C5H4O3 (P21/c): calculated and measured properties

Volume: expt.: 10.32 Å³/atom (293 K, diffraction); 9.97 Å³/atom (120 K, diffraction) | calculated: r²SCAN+D3(BJ) 9.584 Å³/atom; rVV10 9.604 Å³/atom; r²SCAN+rVV10 9.42 Å³/atom; HSE06+D3 9.862 Å³/atom; r²SCAN+D4 9.645 Å³/atom
Formation energy: expt.: -502.4 kJ/mol, or -0.4339 eV/atom (formation enthalpy, 298.15 K, static-bomb combustion calorimetry) | calculated: r²SCAN+rVV10 -0.457 eV/atom